Computed values

silicon carbide (Cmc2₁) was studied in HSE06, where its calculated E_g (direct) equals 3.70 eV. Measurements on SiC (cubic, F-43m) find a smallest direct gap of 6.0 eV (300 K).
Rb₁₀Cu₂Cd₃Sn₃Sb₂ (Cmcm) was studied in HSE06, where its calculated E_g (direct) equals 0.69 eV and its calculated electronic band gap E_g with SOC included equals 0.69 eV.
Within r²SCANh, rhombohedral BiAlO₃ (R3c) is found to have a calculated E_g (direct) of 4.21 eV, a calculated electronic band gap E_g with SOC included of 3.78 eV, a ρ_calc of 8.53 g/cm3 and an energy above the lowest-energy combination of other phases of 59 meV atom⁻¹. When it is measured, the density is 8.201 g/cm³ (perovskite, from unit-cell volume).
Within HSE06, CsRb2TaTe4 (Pnma) is found to have a calculated E_g (direct) of 2.21 eV.
Ruddlesden-Popper barium orthostannate was studied in HSE06, where its calculated E_g (direct) equals 4.72 eV.
Within HSE06, rhombohedral BiI3 (R-3) is found to have a calculated E_g (direct) of 3.09 eV. In the lab, it shows a smallest direct gap of 1.96 eV (single crystal, spectroscopic ellipsometry).
Within r²SCANh, NiPtS₂ (Pmna) is found to have a calculated E_g (direct) of 1.21 eV, a ρ_calc of 7.72 g/cm3 and an energy above the lowest-energy combination of other phases of 84 meV atom⁻¹.
Within HSE06, triclinic tungsten trioxide is found to have a calculated E_g (direct) of 2.99 eV. Experimentally, it has a band gap of 2.6 eV (δ (triclinic), before transition to ε phase near -40 C).
LiZr2Rh2CuPbSn (R3m) was studied in HSE06, where its calculated E_g (direct) equals 0.83 eV.
MgSb₄O₁₁ (C2) was studied in HSE06, where its calculated E_g (direct) equals 2.17 eV and its calculated electronic band gap E_g with SOC included equals 2.17 eV.
LiAlTa₂O₅ (P6̄c2) was studied in HSE06, where its calculated E_g (direct) equals 1.59 eV.
Ba₇PbBe₄Ti₇O₂₆ (Cm) was studied in HSE06, where its calculated E_g (direct) equals 3.68 eV and its calculated electronic band gap E_g with SOC included equals 3.48 eV.
CuAl₂Si₂As₅ (C2) was studied in HSE06, where its calculated E_g (direct) equals 1.43 eV.
AgAsS (Pnma) was studied in HSE06, where its calculated E_g (direct) equals 0.71 eV.
Within HSE06, pyrochlore dysprosium titanate (remark: 4f levels left out) is found to have a calculated E_g (direct) of 4.51 eV.
Cs₄HgCdSn₂ (P4₂/m) was studied in HSE06, where its calculated E_g (direct) equals 0.99 eV.
Within HSE06, SrCaTa3NbSi8O28 (P1) is found to have a calculated E_g (direct) of 5.46 eV.
Y₄C₃ (I4̄3d) was studied in HSE06, where its calculated E_g (direct) equals 1.14 eV.
ordered Mg₀.₅Zn₀.₅Se₂ (P2₁/c) was studied in HSE06, where its calculated E_g (direct) equals 2.29 eV.
Within HSE06, Ca2Pb (Pnma) is found to have a calculated E_g (direct) of 0.43 eV, a ρ_calc of 4.81 g/cm3 and an energy above the lowest-energy combination of other phases of -82 meV atom⁻¹. Experiment gives it a band gap of 0.46 eV (PbCl2 type).
Mg2TiN2F2 (R-3m) was studied in HSE06, where its calculated E_g (direct) equals 2.71 eV.
Within HSE06, barium hexagallate (P6₃mc) is found to have a calculated E_g (direct) of 4.11 eV and a calculated electronic band gap E_g with SOC included of 4.08 eV.
Zn₂InNS₂ (Cmc2₁) was studied in HSE06, where its calculated E_g (direct) equals 2.30 eV and its calculated electronic band gap E_g with SOC included equals 2.30 eV.
LaBiTc₂O₁₀ (P1) was studied in r²SCANh, where its calculated E_g (direct) equals 3.31 eV, its calculated electronic band gap E_g with SOC included equals 3.25 eV, its ρ_calc equals 5.30 g/cm3 and its energy above the lowest-energy combination of other phases equals 9 meV atom⁻¹.